[LDA] BaPdHgIn (R3m): theoretical band gap = 0.00 eV
[HISS] BaLa₂O₂ (I4/mmm), on the lattice of BaY2O2: theoretical band gap = 0.00 eV
[r2SCAN+D3(BJ)-ATM] KRbSnZn (P2₁/m), +1.2% biaxial strain in the (001) plane: theoretical band gap = 0.53 eV
[vdW-DF2] AlBaCu₂S₄ (I4̄2m): theoretical band gap = 0.00 eV
[SCAN+rVV10] AlGa₃P₃Sb (P3m1): theoretical band gap = 0.00 eV
[PBEsol] CaZn2P2 (P-3m1): theoretical band gap = 0.72 eV
[r2SCAN+D3(BJ)] BrCaNSr (R3̄m): theoretical band gap = 2.51 eV
[HSE06] AlGaN₂ (P4/nmm), +3% shear strain between [110] and [001]: theoretical band gap = 3.27 eV
[r2SCAN] cubic perovskite caesium cadmium chloride: theoretical band gap = 2.46 eV [measured: CsCdCl3 (P63/mmc): optical gap = 4.75 eV (optical absorption)]
[WC] Cl₆Cu₂InTl (R3̄), at 4 GPa: theoretical band gap = 1.67 eV
[r2SCAN] B₂Ga₃P₅ (Imm2): theoretical band gap = 0.75 eV
[PBEsol+U+SOC] LaPtSiSn₂ (I4mm): theoretical band gap = 0.00 eV
[LDA] Ta4Zr2C3 (P3m1): theoretical band gap = 0.00 eV
[DD-r2SCANH] Ba2AlNbO6 (Fm-3m): theoretical band gap = 5.14 eV
[rev-vdW-DF2] TaB (Cmcm), +4.5% shear strain between [100] and [010]: theoretical band gap = 0.00 eV [measured: unstrained TaB (Cmcm): band gap = 0 eV (a metal, no gap)]
[MN12-SX] magnesium boron nitride (Mg₃BN₃) (P4/mmm), +1.6% biaxial strain in the (001) plane, other dimensions held: theoretical band gap = 1.23 eV
[HSE06] HgP₂Rb₄ (R3̄m): theoretical band gap = 1.35 eV
[HSE06+D3(BJ)] SnZr3SeTe7 (Pm): theoretical band gap = 0.00 eV
[HSE06] BaCaO₆Sn₂ (Imm2): theoretical band gap = 3.31 eV
[r2SCAN] Hf₂O₈SiTi (I4̄m2): theoretical band gap = 4.20 eV
[PBEsol] Ba₃O₈Sb₂ (R3̄m), -2.4% biaxial strain in the (0001) plane: theoretical band gap = 2.94 eV
[HSE06] Cu2GaAl2 (P-3m1): theoretical band gap = 0.00 eV
[PBEsol] BaO₈Si₂Sr₂Zn (P3̄m1): theoretical band gap = 4.50 eV
[LDA] Ca₂P (I4₁/amd): theoretical band gap = 0.00 eV
[HSE06] CoZr₂ (I4/mmm): theoretical band gap = 0.00 eV [measured: CoZr2 (I4/mcm): band gap = 0 eV (a metal, no gap)]
[HSE12s] MgAuCuGa (F-43m): theoretical band gap = 0.00 eV
[LDA] Hf₂Se₆Ti (R3̄), -1.5% biaxial strain in the (0001) plane: theoretical band gap = 0.00 eV
[HISS] Al₄Ca₂S₇Se (Pm): theoretical band gap = 5.11 eV
[r2SCAN] Cu₂MoNi (P4/mmm): theoretical band gap = 0.00 eV
[HSE06] K2Li2ZrSe4 (C2/m): theoretical band gap = 1.74 eV
[HSE06] TiTa2Mo (Fm-3m): theoretical band gap = 0.00 eV
[MGGAC] BiIn₂S₂Sb (Cm): theoretical band gap = 1.34 eV